Computed values

formula & symmetry & system & method & average volume per atom [Å³ per atom] & observed \\
\hline
zinc-blende ZnS & F-43m & +1% biaxial strain in the (110) plane & Stillinger-Weber (force field) & 19.9 & unstrained ZnS (F-43m): volume 20.51 Å³/atom (diffraction) \\
monoclinic Ta$_6$C$_5$ & C2/m & - & MACE-MPA-0 (machine-learned potential) & 11.9 & - \\